Relaxed structures from a DFT study of interstitial Ar in La2O3 (Ia-3)

They can include metastable forms and reference structures, such as a clean host or a free molecule. Learned potentials proposed many of the starting structures, and made any amorphous part.

A periodic cell (ArLa32O48, charge +2, net moment 2 μB), relaxed in HSE06 with forces of up to 0.10 eV/Å left:
81
Lattice="0 0 -11.3787 0 11.3787 0 11.3787 0 0" pbc="T T T"
La 2.845 3.131 -11.373
La 8.501 2.42 -11.335
La 5.612 5.698 -11.32
O 4.115 1.443 -10.211
O 7.263 4.227 -10.244
O 1.589 7.132 -10.196
O 9.773 9.882 -10.24
O 10.213 1.54 -9.907
O 1.175 4.098 -9.908
O 9.909 6.831 -9.873
O 6.844 7.28 -9.918
O 4.484 9.783 -9.932
O 7.143 1.144 -9.788
O 4.209 4.493 -9.755
O 1.428 10.185 -9.813
La 11.338 8.487 -8.905
La 5.686 2.831 -8.848
La 8.861 0.053 -8.607
La 2.545 5.649 -8.569
La 3.138 11.37 -8.556
La 8.196 5.708 -8.543
La 11.353 2.825 -8.214
La 5.631 8.523 -8.225
O 1.435 1.167 -7.265
O 4.198 6.832 -7.254
O 7.105 10.305 -7.336
O 4.49 1.597 -7.159
O 9.93 4.528 -7.219
O 1.222 7.237 -7.18
O 10.24 9.912 -7.245
O 6.864 4.135 -7.131
O 7.224 7.249 -6.912
O 4.057 9.916 -6.86
O 9.78 1.459 -6.839
O 1.572 4.228 -6.85
O 10.752 7.988 -6.214
La 8.401 9.142 -5.874
La 0.024 0.034 -5.661
La 5.609 0.038 -5.691
La 2.839 2.503 -5.691
La 0.114 5.552 -5.714
La 5.646 5.681 -5.685
La 2.859 8.225 -5.652
La 8.515 3.166 -5.646
Ar 8.822 6.623 -4.787
O 7.24 1.441 -4.537
O 4.077 4.233 -4.543
O 1.585 9.926 -4.484
O 6.79 9.806 -4.273
O 1.143 1.585 -4.226
O 4.501 7.264 -4.227
O 4.175 1.154 -4.12
O 10.173 4.162 -4.113
O 1.402 6.838 -4.094
O 9.861 10.132 -4.144
O 7.104 4.444 -4.016
La 5.632 2.808 -3.154
La 0.03 8.566 -3.187
La 3.162 5.669 -2.828
La 2.52 11.366 -2.834
La 8.168 11.361 -2.85
La 0.023 2.795 -2.484
La 5.665 8.512 -2.517
La 8.669 5.302 -2.381
O 10.098 7.101 -1.655
O 9.899 1.112 -1.597
O 1.474 4.485 -1.576
O 4.208 10.194 -1.59
O 6.831 1.555 -1.463
O 7.086 6.784 -1.524
O 1.1 9.72 -1.499
O 4.506 4.1 -1.441
O 1.582 1.416 -1.152
O 4.07 7.147 -1.161
O 7.243 9.878 -1.185
O 9.888 4.075 -0.948
La 0.066 5.67 -0.004
La 8.508 8.178 -0.033
La 2.828 8.852 -0.003
La 5.656 11.345 -0.002
La 11.361 11.337 -0.013

A periodic cell (ArLa32O48, charge +1, net moment 1 μB), relaxed in HSE06:
81
Lattice="0 0 -11.3787 0 11.3787 0 11.3787 0 0" pbc="T T T"
La 0.029 0.038 -11.375
La 5.696 5.755 -11.372
La 8.524 2.564 -11.342
O 1.496 7.147 -10.317
O 4.09 1.542 -10.181
O 7.232 4.289 -10.182
O 9.838 9.928 -10.211
O 1.072 4.005 -9.961
O 4.648 9.956 -9.954
O 10.215 1.592 -9.911
O 6.926 7.389 -9.935
O 7.163 1.156 -9.768
O 4.15 4.579 -9.809
O 9.928 6.871 -9.804
O 1.522 10.206 -9.806
Ar 3.996 7.407 -8.918
La 0.042 8.526 -8.894
La 5.63 2.941 -8.752
La 3.231 0.009 -8.537
La 8.956 0.067 -8.547
La 2.208 5.384 -8.529
La 8.212 5.744 -8.536
La 6.136 8.994 -8.328
La 11.309 2.791 -8.152
O 1.497 1.149 -7.279
O 9.92 4.589 -7.267
O 4.157 4.658 -7.318
O 1.323 7.221 -7.163
O 4.566 1.498 -7.122
O 7.003 4.127 -7.128
O 10.287 9.776 -7.13
O 7.338 10.45 -7.121
O 7.139 7.289 -6.922
O 4.293 9.777 -6.921
O 9.837 1.474 -6.822
O 1.373 4.128 -6.743
La 0.049 0.026 -5.684
La 2.906 2.588 -5.737
La 8.564 3.182 -5.673
La 5.746 5.617 -5.683
La 5.71 0.038 -5.592
La 11.344 5.71 -5.644
La 2.809 8.298 -5.625
La 8.595 8.923 -5.619
O 7.281 1.501 -4.481
O 4.125 4.259 -4.467
O 9.782 7.182 -4.511
O 1.652 9.935 -4.545
O 4.511 7.301 -4.337
O 1.183 1.608 -4.232
O 10.207 4.149 -4.207
O 6.9 9.825 -4.182
O 4.247 1.22 -4.077
O 7.138 4.569 -4.141
O 1.469 6.926 -4.098
O 9.959 10.245 -4.081
La 5.703 2.888 -3.147
La 0.009 8.561 -3.143
La 8.236 0.047 -2.808
La 2.531 0.066 -2.848
La 3.183 5.727 -2.845
La 8.848 5.711 -2.834
La 0.003 2.865 -2.524
La 5.705 8.579 -2.514
O 1.467 4.545 -1.619
O 7.142 6.882 -1.584
O 4.226 10.252 -1.612
O 9.944 1.185 -1.549
O 6.898 1.666 -1.456
O 10.214 7.29 -1.494
O 1.177 9.832 -1.467
O 4.552 4.164 -1.436
O 1.607 1.488 -1.169
O 9.759 4.246 -1.183
O 4.12 7.205 -1.187
O 7.273 9.967 -1.159
La 5.684 0.121 -0.031
La 2.85 3.185 -0.042
La 11.352 5.715 -0.048
La 8.569 8.251 -0.036
La 2.852 8.915 -0.04

A periodic cell (ArLa32O48), relaxed in HSE06:
81
Lattice="0 0 -11.3787 0 11.3787 0 11.3787 0 0" pbc="T T T"
La 0.004 5.7 -11.376
La 2.84 8.864 -11.366
O 4.221 1.485 -10.269
O 7.267 4.236 -10.22
O 1.59 7.148 -10.226
O 9.785 9.912 -10.248
Ar 1.483 1.481 -9.903
O 10.1 1.597 -9.907
O 1.118 4.219 -9.903
O 6.85 7.271 -9.917
O 4.542 9.787 -9.886
O 7.148 1.159 -9.794
O 4.21 4.538 -9.848
O 9.904 6.845 -9.804
O 1.478 10.1 -9.786
La 5.685 2.835 -8.894
La 0.004 8.525 -8.861
La 2.49 5.685 -8.55
La 8.865 0.018 -8.543
La 8.191 5.694 -8.539
La 3.272 11.293 -8.471
La 5.717 8.512 -8.189
La 11.293 2.913 -8.111
O 4.234 6.843 -7.276
O 7.156 10.216 -7.267
O 1.483 1.117 -7.164
O 4.538 1.537 -7.174
O 9.884 4.564 -7.242
O 1.165 7.267 -7.15
O 10.213 9.805 -7.156
O 6.843 4.108 -7.15
O 7.279 7.152 -6.851
O 9.787 1.499 -6.842
O 1.536 4.211 -6.847
O 4.142 9.885 -6.821
La 0.009 0.003 -5.685
La 2.834 2.49 -5.699
La 8.511 3.195 -5.666
La 5.684 5.684 -5.7
La 11.375 5.707 -5.671
La 2.845 8.193 -5.691
La 8.545 8.872 -5.696
La 5.713 11.375 -5.679
O 7.268 1.467 -4.534
O 4.108 4.234 -4.542
O 9.797 7.154 -4.528
O 1.58 9.904 -4.538
O 1.158 1.591 -4.235
O 10.217 4.117 -4.228
O 4.533 7.28 -4.234
O 6.854 9.796 -4.231
O 4.234 1.164 -4.117
O 7.15 4.533 -4.104
O 1.467 6.852 -4.115
O 9.909 10.205 -4.091
La 5.693 2.845 -3.191
La 11.375 8.529 -3.194
La 2.523 0.004 -2.859
La 3.196 5.718 -2.874
La 8.188 11.374 -2.856
La 8.872 5.687 -2.839
La 0.02 2.842 -2.519
La 5.687 8.545 -2.511
O 9.912 1.137 -1.599
O 1.499 4.544 -1.598
O 7.152 6.855 -1.587
O 4.228 10.214 -1.579
O 6.845 1.581 -1.48
O 4.565 4.144 -1.5
O 10.205 7.292 -1.476
O 1.136 9.785 -1.472
O 1.597 1.478 -1.284
O 9.805 4.228 -1.17
O 4.117 7.156 -1.167
O 7.292 9.908 -1.179
La 2.914 3.274 -0.091
La 11.261 11.262 -0.124
La 5.699 0.009 -0.002
La 8.525 2.524 -0.002
La 5.705 5.713 -0.009
La 8.528 8.19 -0.01

A periodic cell (ArLa32O48, charge -1, net moment 1 μB), relaxed in HSE06:
81
Lattice="0 0 -11.3787 0 11.3787 0 11.3787 0 0" pbc="T T T"
La 8.543 2.508 -11.377
La 2.867 3.198 -11.354
La 5.696 5.699 -11.377
La 8.556 8.207 -11.354
La 5.658 0.009 -11.348
La 0.007 5.727 -11.339
O 4.102 1.473 -10.222
O 7.271 4.244 -10.223
O 1.603 7.174 -10.211
O 9.819 9.92 -10.222
O 10.222 1.606 -9.941
O 1.165 4.129 -9.919
O 6.862 7.284 -9.915
O 4.529 9.791 -9.901
O 1.492 10.251 -9.885
O 7.139 1.174 -9.8
O 4.234 4.531 -9.792
O 9.921 6.852 -9.783
La 5.673 2.839 -8.87
La 0.082 8.591 -8.834
La 8.854 0.01 -8.542
La 2.502 5.685 -8.521
La 8.194 5.723 -8.548
La 3.153 11.313 -8.485
La 11.351 2.851 -8.204
La 5.708 8.555 -8.183
O 1.476 1.219 -7.3
O 9.876 4.551 -7.265
O 4.22 6.864 -7.285
O 7.169 10.227 -7.258
O 4.54 1.576 -7.156
O 6.81 4.141 -7.171
O 1.142 7.19 -7.172
O 10.178 9.777 -7.158
O 9.755 1.505 -7.013
O 1.576 4.227 -6.849
O 7.266 7.157 -6.845
O 4.204 9.903 -6.823
La 0.235 11.163 -5.91
La 8.47 3.265 -5.757
La 2.803 8.24 -5.763
La 5.703 0.02 -5.682
La 2.863 2.542 -5.687
La 0 5.69 -5.675
La 5.668 5.736 -5.687
La 8.545 8.871 -5.654
O 7.193 1.506 -4.545
O 4.119 4.255 -4.522
O 9.789 7.135 -4.522
O 1.619 9.915 -4.478
Ar 9.979 1.413 -4.285
O 1.328 1.627 -4.204
O 10.242 4.199 -4.19
O 4.542 7.293 -4.224
O 6.847 9.81 -4.179
O 4.259 1.174 -4.09
O 7.163 4.559 -4.139
O 1.475 6.854 -4.12
O 9.895 10.063 -4.06
La 5.698 2.851 -3.188
La 0.006 8.532 -3.154
La 3.188 5.721 -2.858
La 2.523 0.043 -2.847
La 8.886 5.697 -2.846
La 8.127 11.319 -2.773
La 5.672 8.527 -2.498
La 0.07 2.924 -2.429
O 1.49 4.582 -1.556
O 7.151 6.854 -1.572
O 4.238 10.23 -1.568
O 9.889 1.153 -1.497
O 6.837 1.557 -1.464
O 4.541 4.124 -1.454
O 1.168 9.816 -1.47
O 10.22 7.275 -1.441
O 1.585 1.519 -1.15
O 4.111 7.161 -1.166
O 9.838 4.231 -1.138
O 7.253 9.904 -1.114
La 11.374 0.014 -0.006
La 2.841 8.89 -0.012

A periodic cell (ArLa32O48, charge -2), relaxed in HSE06:
81
Lattice="0 0 -11.3787 0 11.3787 0 11.3787 0 0" pbc="T T T"
La 5.681 5.656 -11.376
La 2.852 8.865 -11.369
La 5.797 11.274 -11.27
O 9.943 9.906 -10.385
O 4.129 1.437 -10.197
O 7.289 4.196 -10.227
O 1.586 7.145 -10.223
O 10.223 1.586 -9.921
O 1.17 4.08 -9.938
O 9.908 6.682 -9.943
O 6.683 7.122 -9.908
O 4.448 9.775 -9.877
O 7.189 1.239 -9.775
O 4.219 4.491 -9.8
O 1.492 10.229 -9.777
La 5.696 2.835 -8.867
La 0.013 8.493 -8.876
La 8.877 0.012 -8.571
La 3.168 0.008 -8.521
La 2.522 5.679 -8.546
La 8.191 5.676 -8.494
Ar 8.534 8.533 -8.533
La 11.372 2.849 -8.2
La 5.676 8.574 -8.192
O 1.471 1.196 -7.266
O 9.879 4.448 -7.292
O 4.197 6.837 -7.289
O 1.24 7.289 -7.191
O 10.384 9.942 -7.157
O 4.518 1.608 -7.127
O 6.844 4.101 -7.147
O 7.16 10.384 -7.123
O 1.558 4.251 -6.87
O 9.778 1.493 -6.838
O 4.102 9.919 -6.844
O 7.124 7.16 -6.681
La 11.271 5.792 -5.794
La 0.008 0.031 -5.693
La 5.691 0.005 -5.658
La 2.831 2.547 -5.684
La 8.521 3.167 -5.68
La 5.658 5.693 -5.681
La 2.835 8.2 -5.699
La 8.572 8.874 -5.674
O 7.266 1.469 -4.492
O 4.074 4.218 -4.499
O 1.61 9.938 -4.517
O 9.776 7.186 -4.448
O 10.195 4.126 -4.25
O 1.191 1.612 -4.216
O 4.49 7.269 -4.219
O 6.842 9.779 -4.197
O 4.218 1.19 -4.073
O 7.128 4.517 -4.081
O 1.436 6.875 -4.131
O 9.923 10.223 -4.102
La 0.007 8.545 -3.167
La 5.684 2.833 -3.142
La 3.143 5.683 -2.857
La 8.866 5.694 -2.853
La 2.547 0.004 -2.831
La 8.202 11.371 -2.836
La 0.005 2.856 -2.546
La 5.681 8.519 -2.522
O 9.94 1.17 -1.607
O 1.47 4.497 -1.615
O 7.145 6.843 -1.586
O 4.254 10.19 -1.557
O 4.497 4.075 -1.472
O 10.225 7.287 -1.491
O 1.198 9.798 -1.47
O 6.871 1.56 -1.439
O 1.615 1.47 -1.189
O 9.8 4.217 -1.196
O 4.078 7.128 -1.171
O 7.289 9.88 -1.241
La 8.544 2.52 -0.009
La 2.856 3.141 -0.003
La 11.375 5.681 -0.031
La 8.495 8.193 -0.013
La 0.031 11.372 -0.006

A periodic cell (ArLa32O48, charge +1, net moment 1 μB), relaxed in DD-RSH-CAM:
81
Lattice="0 0 -11.3787 0 11.3787 0 11.3787 0 0" pbc="T T T"
La 5.679 5.744 -11.372
La 8.525 2.561 -11.343
O 1.487 7.146 -10.314
O 4.097 1.533 -10.182
O 7.228 4.289 -10.177
O 9.837 9.926 -10.21
O 1.073 4.011 -9.96
O 10.214 1.59 -9.912
O 6.928 7.388 -9.926
O 4.651 9.958 -9.944
O 7.161 1.174 -9.769
O 4.147 4.562 -9.844
O 9.926 6.872 -9.804
O 1.521 10.208 -9.812
Ar 3.996 7.41 -8.965
La 0.043 8.53 -8.9
La 5.62 2.949 -8.777
La 8.96 0.067 -8.551
La 2.22 5.386 -8.562
La 3.235 0.009 -8.538
La 8.202 5.742 -8.533
La 6.126 8.98 -8.308
La 11.316 2.789 -8.151
O 1.495 1.147 -7.269
O 9.921 4.58 -7.263
O 4.15 4.732 -7.215
O 1.333 7.215 -7.173
O 4.556 1.513 -7.127
O 6.984 4.141 -7.122
O 10.284 9.785 -7.132
O 7.334 10.445 -7.137
O 7.143 7.288 -6.915
O 4.289 9.778 -6.921
O 9.839 1.475 -6.829
O 1.397 4.134 -6.769
La 0.046 0.026 -5.687
La 2.903 2.572 -5.725
La 8.564 3.186 -5.68
La 11.353 5.706 -5.653
La 5.715 0.045 -5.601
La 5.786 5.639 -5.626
La 2.796 8.294 -5.622
La 8.6 8.932 -5.62
O 7.278 1.498 -4.485
O 4.133 4.261 -4.457
O 9.784 7.18 -4.516
O 1.642 9.93 -4.542
O 4.503 7.305 -4.333
O 1.19 1.602 -4.232
O 10.214 4.147 -4.217
O 6.898 9.831 -4.187
O 4.246 1.211 -4.081
O 7.154 4.551 -4.122
O 1.465 6.927 -4.102
O 9.956 10.239 -4.084
La 5.7 2.879 -3.148
La 0.003 8.555 -3.147
La 8.229 0.044 -2.81
La 2.525 0.059 -2.841
La 3.186 5.727 -2.842
La 8.863 5.708 -2.831
La 0.005 2.863 -2.518
La 5.705 8.582 -2.506
O 1.465 4.542 -1.618
O 7.146 6.886 -1.59
O 4.223 10.251 -1.599
O 9.939 1.188 -1.55
O 6.9 1.656 -1.453
O 4.552 4.164 -1.452
O 10.212 7.285 -1.492
O 1.177 9.828 -1.47
O 1.598 1.48 -1.176
O 9.766 4.243 -1.187
O 4.119 7.208 -1.188
O 7.271 9.963 -1.164
La 0.025 0.036 0
La 5.69 0.111 -0.02
La 2.861 3.194 -0.044
La 11.352 5.716 -0.049
La 8.562 8.241 -0.031
La 2.849 8.922 -0.04

A periodic cell (ArLa32O48), relaxed in DD-RSH-CAM:
81
Lattice="0 0 -11.3787 0 11.3787 0 11.3787 0 0" pbc="T T T"
La 0.004 5.699 -11.374
La 2.838 8.869 -11.366
O 4.222 1.484 -10.266
O 7.265 4.235 -10.218
O 1.587 7.148 -10.223
O 9.79 9.914 -10.249
Ar 1.482 1.481 -9.903
O 10.099 1.595 -9.907
O 1.121 4.221 -9.903
O 4.21 4.537 -9.851
O 6.852 7.267 -9.917
O 4.539 9.791 -9.886
O 7.148 1.162 -9.797
O 9.904 6.847 -9.808
O 1.478 10.098 -9.788
La 5.686 2.835 -8.9
La 0.005 8.526 -8.867
La 2.485 5.685 -8.55
La 8.869 0.018 -8.545
La 8.188 5.695 -8.538
La 3.277 11.295 -8.472
La 5.717 8.513 -8.186
La 11.295 2.911 -8.106
O 4.235 6.847 -7.273
O 7.155 10.214 -7.263
O 1.482 1.12 -7.163
O 4.536 1.534 -7.174
O 9.885 4.559 -7.241
O 1.168 7.265 -7.151
O 10.211 9.808 -7.157
O 6.847 4.112 -7.149
O 7.275 7.153 -6.854
O 9.791 1.499 -6.845
O 1.532 4.21 -6.848
O 4.143 9.886 -6.825
La 0.011 0.003 -5.686
La 2.834 2.485 -5.699
La 8.511 3.198 -5.666
La 5.683 5.683 -5.701
La 11.374 5.708 -5.672
La 2.846 8.19 -5.69
La 8.546 8.878 -5.696
La 5.712 11.374 -5.678
O 7.265 1.467 -4.532
O 4.112 4.234 -4.538
O 9.8 7.154 -4.526
O 1.577 9.904 -4.535
O 1.161 1.587 -4.236
O 10.216 4.121 -4.229
O 4.53 7.277 -4.233
O 6.856 9.8 -4.231
O 4.234 1.167 -4.119
O 7.151 4.53 -4.107
O 1.467 6.854 -4.119
O 9.909 10.203 -4.095
La 5.693 2.846 -3.195
La 11.375 8.529 -3.198
La 2.517 0.005 -2.858
La 3.199 5.718 -2.873
La 8.184 11.374 -2.856
La 8.877 5.687 -2.838
La 0.019 2.84 -2.514
La 5.686 8.545 -2.506
O 9.913 1.136 -1.594
O 1.499 4.54 -1.594
O 7.153 6.857 -1.584
O 4.226 10.212 -1.575
O 6.848 1.577 -1.48
O 4.56 4.145 -1.499
O 10.202 7.289 -1.476
O 1.135 9.791 -1.471
O 1.594 1.477 -1.285
O 9.809 4.227 -1.172
O 4.12 7.155 -1.169
O 7.288 9.909 -1.182
La 2.912 3.279 -0.089
La 11.263 11.264 -0.122
La 5.698 0.011 -0.002
La 8.526 2.519 -0.001
La 5.706 5.712 -0.009
La 8.528 8.186 -0.01

A periodic cell (ArLa32O48, charge -1, net moment 1 μB), relaxed in DD-RSH-CAM:
81
Lattice="0 0 -11.3787 0 11.3787 0 11.3787 0 0" pbc="T T T"
La 8.544 2.502 -11.377
La 2.866 3.203 -11.355
La 8.556 8.203 -11.353
La 5.659 0.009 -11.347
La 0.007 5.728 -11.34
O 4.108 1.476 -10.225
O 7.267 4.244 -10.22
O 1.599 7.175 -10.209
O 9.822 9.921 -10.219
O 10.22 1.602 -9.94
O 1.166 4.133 -9.921
O 6.864 7.28 -9.914
O 4.528 9.795 -9.9
O 1.491 10.248 -9.887
O 7.14 1.177 -9.802
O 4.233 4.529 -9.796
O 9.917 6.849 -9.789
La 5.672 2.839 -8.874
La 0.08 8.591 -8.839
La 8.857 0.012 -8.54
La 2.496 5.685 -8.521
La 8.19 5.722 -8.547
La 3.158 11.315 -8.484
La 11.352 2.849 -8.199
La 5.708 8.555 -8.177
O 1.476 1.22 -7.294
O 9.876 4.548 -7.261
O 4.219 6.866 -7.28
O 7.168 10.226 -7.255
O 4.537 1.573 -7.155
O 6.814 4.141 -7.17
O 1.144 7.188 -7.171
O 10.177 9.783 -7.157
O 9.757 1.504 -7.015
O 1.573 4.227 -6.85
O 7.261 7.156 -6.847
O 4.206 9.903 -6.825
La 0.235 11.164 -5.91
La 8.472 3.269 -5.754
La 2.802 8.235 -5.761
La 5.702 0.02 -5.683
La 2.861 2.539 -5.686
La 0.001 5.691 -5.675
La 5.668 5.735 -5.687
La 8.548 8.877 -5.655
O 7.192 1.505 -4.544
O 4.122 4.255 -4.519
O 9.793 7.135 -4.52
O 1.613 9.916 -4.478
Ar 9.978 1.413 -4.284
O 1.331 1.626 -4.204
O 10.241 4.2 -4.191
O 4.545 7.287 -4.22
O 6.849 9.815 -4.18
O 4.259 1.176 -4.094
O 7.164 4.556 -4.142
O 1.474 6.857 -4.123
O 9.896 10.061 -4.062
La 5.698 2.849 -3.194
La 0.004 8.534 -3.157
La 3.192 5.721 -2.858
La 2.517 0.042 -2.849
La 8.892 5.698 -2.848
La 8.123 11.322 -2.775
La 5.673 8.528 -2.494
La 0.068 2.922 -2.425
O 1.489 4.578 -1.557
O 7.152 6.857 -1.569
O 4.239 10.228 -1.564
O 9.89 1.154 -1.496
O 6.839 1.554 -1.465
O 4.538 4.127 -1.454
O 1.169 9.819 -1.47
O 10.217 7.273 -1.442
O 1.58 1.518 -1.153
O 4.115 7.161 -1.168
O 9.841 4.231 -1.141
O 7.254 9.906 -1.118
La 11.374 0.014 -0.005
La 5.698 5.697 -0.001
La 2.841 8.896 -0.012

A periodic cell (ArLa32O48, charge -2), relaxed in DD-RSH-CAM:
81
Lattice="0 0 -11.3787 0 11.3787 0 11.3787 0 0" pbc="T T T"
La 5.682 5.658 -11.372
La 2.85 8.87 -11.369
La 5.795 11.275 -11.271
O 9.948 9.904 -10.376
O 4.128 1.44 -10.19
O 7.287 4.195 -10.227
O 1.581 7.146 -10.218
O 10.217 1.581 -9.921
O 1.17 4.084 -9.938
O 9.906 6.691 -9.948
O 6.692 7.117 -9.906
O 4.441 9.778 -9.879
O 7.188 1.246 -9.777
O 4.219 4.491 -9.804
O 1.493 10.229 -9.779
La 5.695 2.837 -8.873
La 0.012 8.493 -8.878
La 8.878 0.011 -8.573
La 3.173 0.008 -8.522
La 2.519 5.679 -8.545
La 8.19 5.677 -8.493
Ar 8.534 8.533 -8.533
La 11.372 2.846 -8.194
La 5.677 8.575 -8.191
O 1.471 1.195 -7.262
O 9.881 4.441 -7.289
O 4.197 6.836 -7.287
O 1.246 7.286 -7.189
O 10.374 9.946 -7.16
O 4.518 1.605 -7.127
O 6.848 4.107 -7.148
O 7.162 10.375 -7.119
O 1.558 4.248 -6.877
O 9.78 1.493 -6.838
O 4.107 9.919 -6.848
O 7.119 7.162 -6.69
La 11.272 5.79 -5.792
La 0.006 0.029 -5.697
La 5.695 0.004 -5.66
La 2.832 2.54 -5.684
La 8.523 3.171 -5.68
La 5.66 5.697 -5.682
La 2.837 8.195 -5.699
La 8.572 8.876 -5.675
O 7.262 1.469 -4.492
O 4.075 4.217 -4.498
O 1.606 9.938 -4.517
O 9.779 7.184 -4.441
O 1.192 1.611 -4.216
O 10.189 4.126 -4.247
O 4.49 7.265 -4.22
O 6.841 9.782 -4.196
O 4.218 1.192 -4.074
O 7.128 4.517 -4.085
O 1.439 6.881 -4.131
O 9.922 10.218 -4.107
La 0.007 8.544 -3.171
La 5.684 2.834 -3.148
La 3.15 5.683 -2.856
La 8.871 5.694 -2.851
La 2.54 0.004 -2.832
La 8.197 11.371 -2.837
La 0.005 2.855 -2.54
La 5.681 8.52 -2.518
O 9.941 1.17 -1.603
O 1.471 4.496 -1.614
O 7.146 6.847 -1.58
O 4.251 10.183 -1.557
O 4.496 4.075 -1.471
O 10.225 7.284 -1.492
O 1.198 9.802 -1.47
O 6.877 1.559 -1.442
O 1.614 1.47 -1.19
O 9.805 4.218 -1.195
O 4.082 7.128 -1.171
O 7.286 9.882 -1.247
La 8.542 2.516 -0.01
La 2.855 3.148 -0.003
La 11.372 5.683 -0.029
La 8.494 8.192 -0.012
La 0.029 11.369 -0.004

A periodic cell (ArLa32O48, charge +2, net moment 2 μB), relaxed in HSE06 with forces of up to 0.13 eV/Å left:
81
Lattice="0 0 -11.3787 0 11.3787 0 11.3787 0 0" pbc="T T T"
La 2.864 3.131 -11.374
La 2.849 8.855 -11.366
La 5.669 11.352 -11.375
La 8.506 2.42 -11.329
La 5.618 5.705 -11.3
O 4.128 1.447 -10.207
O 7.282 4.238 -10.243
O 1.601 7.122 -10.203
O 9.774 9.89 -10.25
O 10.214 1.536 -9.905
O 1.188 4.082 -9.905
O 9.899 6.813 -9.92
O 6.851 7.286 -9.89
O 4.498 9.789 -9.922
O 7.152 1.153 -9.784
O 1.453 10.216 -9.824
O 4.216 4.498 -9.75
La 11.329 8.477 -8.943
La 5.702 2.85 -8.84
La 8.864 0.049 -8.608
La 2.545 5.644 -8.565
La 8.238 5.742 -8.504
La 3.14 11.375 -8.547
La 11.356 2.813 -8.215
La 5.621 8.526 -8.219
O 7.095 10.309 -7.354
O 1.437 1.166 -7.252
O 4.494 1.615 -7.151
O 9.926 4.485 -7.218
O 4.181 6.846 -7.25
O 1.201 7.272 -7.161
O 10.272 9.896 -7.226
O 6.87 4.149 -7.128
O 9.778 1.434 -6.833
O 1.561 4.234 -6.843
O 7.21 7.24 -6.85
O 4.061 9.925 -6.847
O 10.415 7.696 -6.746
La 8.387 9.147 -5.902
La 0.026 0.038 -5.651
La 5.615 0.046 -5.689
La 2.839 2.514 -5.686
La 0.088 5.557 -5.724
La 5.658 5.692 -5.679
La 8.509 3.167 -5.645
La 2.864 8.239 -5.636
Ar 8.924 6.776 -4.601
O 7.241 1.446 -4.528
O 4.077 4.232 -4.528
O 1.566 9.922 -4.472
O 6.783 9.815 -4.276
O 1.147 1.581 -4.224
O 4.488 7.27 -4.213
O 9.875 10.064 -4.158
O 4.182 1.163 -4.116
O 10.157 4.167 -4.112
O 1.356 6.866 -4.106
O 7.109 4.472 -4.026
La 5.636 2.816 -3.154
La 0.035 8.57 -3.107
La 8.172 11.353 -2.858
La 2.535 -0.001 -2.831
La 3.163 5.668 -2.827
La 0.03 2.799 -2.488
La 5.668 8.517 -2.514
La 8.647 5.27 -2.357
O 9.912 1.101 -1.613
O 1.485 4.484 -1.581
O 10.099 7.085 -1.626
O 4.214 10.2 -1.582
O 6.845 1.559 -1.467
O 7.086 6.781 -1.513
O 1.122 9.732 -1.473
O 4.522 4.115 -1.44
O 1.594 1.422 -1.158
O 4.075 7.149 -1.16
O 7.247 9.885 -1.197
O 9.902 4.054 -0.95
La 0.064 5.651 -0.003
La 8.499 8.174 -0.032
La 11.376 11.357 -0.004

A periodic cell (ArLa32O48), relaxed in HSE06:
81
Lattice="0 0 -11.3787 0 11.3787 0 11.3787 0 0" pbc="T T T"
La 11.377 0.004 -11.367
La 2.875 3.198 -11.351
La 0.008 5.706 -11.353
La 8.539 8.19 -11.375
La 5.67 11.376 -11.362
O 4.115 1.469 -10.218
O 7.275 4.234 -10.228
O 1.588 7.154 -10.215
O 9.803 9.903 -10.224
O 10.226 1.591 -9.919
O 1.168 4.116 -9.911
O 6.852 7.282 -9.916
O 4.532 9.796 -9.914
O 7.151 1.163 -9.802
O 4.232 4.531 -9.786
O 9.915 6.85 -9.798
O 1.478 10.204 -9.774
La 5.691 2.845 -8.879
La 0.009 8.527 -8.883
La 8.185 5.717 -8.559
La 8.861 0.003 -8.542
La 2.511 5.689 -8.524
La 3.199 11.375 -8.541
La 11.363 2.842 -8.2
La 5.696 8.543 -8.194
O 1.473 1.138 -7.286
O 9.883 4.545 -7.282
O 4.23 6.852 -7.271
O 7.156 10.212 -7.264
O 4.54 1.58 -7.165
O 6.816 4.143 -7.185
O 1.181 7.294 -7.162
O 10.246 9.782 -7.157
O 9.783 1.48 -6.968
O 1.58 4.228 -6.856
O 7.268 7.156 -6.85
O 4.091 9.905 -6.864
La 8.467 3.277 -5.779
La 0.129 11.255 -5.812
La 5.684 0.006 -5.685
La 2.859 2.523 -5.686
La 0.002 5.7 -5.682
La 5.678 5.715 -5.691
La 2.857 8.185 -5.692
La 8.543 8.867 -5.668
O 7.163 1.485 -4.574
O 1.602 9.911 -4.551
O 4.117 4.233 -4.525
O 9.793 7.149 -4.53
Ar 9.903 1.481 -4.208
O 1.285 1.598 -4.21
O 10.27 4.22 -4.204
O 7.174 4.539 -4.15
O 4.535 7.27 -4.22
O 6.841 9.785 -4.189
O 4.235 1.159 -4.098
O 1.481 6.844 -4.108
O 9.905 10.099 -4.089
La 5.698 2.834 -3.2
La 0.003 8.525 -3.166
La 8.896 5.686 -2.855
La 2.517 0.021 -2.848
La 3.195 5.692 -2.843
La 8.107 11.29 -2.773
La 5.668 8.509 -2.49
La 0.093 2.916 -2.412
O 7.151 6.84 -1.579
O 4.228 10.217 -1.573
O 9.9 1.116 -1.469
O 6.846 1.539 -1.479
O 4.544 4.109 -1.455
O 1.501 4.567 -1.545
O 10.22 7.266 -1.456
O 1.172 9.803 -1.461
O 4.103 7.152 -1.157
O 1.599 1.5 -1.145
O 9.846 4.21 -1.15
O 7.241 9.883 -1.122
La 8.55 2.489 -0.003
La 5.698 5.687 -0.002
La 2.841 8.874 0
